Simulation summary

CdHg2BeS4 [Cm] by HSE06 -> volume 22 Å³/atom
wurtzite GaN by PET-OMAD-S+D3(BJ) (machine-learned potential) -> volume 11 Å³/atom; vs experiment: volume = 11.52 Å³/atom (diffraction)
orthorhombic LaLuS3 [Cmcm] by rev-vdW-DF2 -> volume 23 Å³/atom
tetragonal Ti5Cu3 [P-4m2] by EAM (force field) (remark: doubtful: it relaxed to a cell whose proportions differ from the given one's by over 8%) -> volume 16 Å³/atom
cubic H [Pa-3] by SCAN+rVV10 (remark: doubtful: the pseudopotential, basis or grid may have caused an error) -> volume 10 Å³/atom
Ag3Cd2BiO6 [C2/m], -2% biaxial strain in the (010) plane by PBEsol -> volume 15 Å³/atom
CdInGaSe2Te2 [C2], -1.2% uniaxial strain along [001] by PBEsol -> volume 30 Å³/atom
hexagonal HfScB4 [P6/mmm], superlattice period 1 + 1 by r2SCAN+rVV10 -> volume 10 Å³/atom
orthorhombic K2PbBi2 [Ibam] by vdW-DF2 -> volume 47 Å³/atom
trigonal Pd3AgCu2 [P-3m1] by HSE06 -> volume 14 Å³/atom
rhombohedral HgPb3Se3Te [R3m] by MACE-MPA-0 (machine-learned potential) -> volume 35 Å³/atom
tetragonal B2CS [I-42d] by SCAN -> volume 9 Å³/atom